[HSE06@PBE] ZnTe(110) surface (F-43m), 6.6 Å film: electron affinity (EA) = 3.35 eV; vs lab value: ZnTe (cubic, F-43m): electron affinity = 3.5 eV
[DFT-PBEsol] Cu5Pt(10-10) surface (P-3m1), 4.5 Å film: N(E) within ~0.2 eV of E_F = 0.394 states/eV per atom
[PBE+D3] matlockite-type BaHCl(100) surface, 8.8 Å film: valence band maximum below the vacuum level = 4.97 eV
[DFT-PBEsol] TaHfCN(11-20) surface (R3m), 4.7 Å film: avg. NN distance r_NN = 2.150 Å, slab thickness d between the centres of the outermost atoms = 3.244 Å, shortest interatomic distance d_min = 2.101 Å
[HSE03] stishovite (SiO2): theoretical maximum gap around the Fermi energy = 7.159 eV, theoretical ε(lowest unoccupied) − ε(highest occupied) = 7.159 eV; vs lab value: optical gap = 8.75 eV (single crystal, 290 K, optical absorption threshold)
[rev-vdW-DF2] CrAsBr (P3m1), two-dimensional crystal, 1 layer: magnetic moment = 0.67 μ_B/atom
[DFT-PBE] Zr4CN3 (Pmmm), neutral nitrogen vacancy (V_N) (site 1 of 2), 32-atom cell: N(E) within ~0.4 eV of E_F = 0.325 states/eV per atom
[DFT (LDA)] ordered Y2Sc0.5In0.5N3 (Cm): m_e* = 0.28 m0
[RPBE+D3] Bi2Sb2Se3Te3 (Cm), sheet, 1 layer (remark: doubtful): valence band maximum below the vacuum level = 5.51 eV
[PBE+D3(BJ)] TaPbPCl (P3m1), sheet, 3 layers: theoretical E_gap = 0.00 eV
[DFT (r2SCAN)] Fe2GeSi (P-6m2): N(E) within ~0.4 eV of E_F = 0.607 states/eV per atom, spin polarization near the Fermi level = -10.86 %, max. atomic spin moment m_s = 1.860 μ_B
[MACE-MPA-0 (machine-learned potential)] Si4CGe3 (Amm2), phosphorus replacing carbon (P_C), 1 in 4: ΔE_sub = -2.12 eV
[PET-MAD-S 1.6 (machine-learned potential)] ordered In0.5Ga0.5P0.5Sb0.5(11-20) surface (R3m), 4.3 Å film: surface energy γ = 0.33 J m-2
[DFT-PBE] ordered ZnS0.5Se0.5 (R3m), neutral selenium vacancy (V_Se), 28-atom cell: theoretical maximum gap around the Fermi energy = 2.151 eV, theoretical ε(lowest unoccupied) − ε(highest occupied) = 2.151 eV
[DFT (r2SCAN)] Sc3In2N5 (C2/m), neutral O interstitial, 30-atom cell: theoretical maximum gap around the Fermi energy = 1.536 eV, theoretical ε(lowest unoccupied) − ε(highest occupied) = 1.536 eV
[DFT (LDA)] Ni2CoSi6(100) surface (Immm), 7.6 Å film: surface energy γ = 1.76 J m-2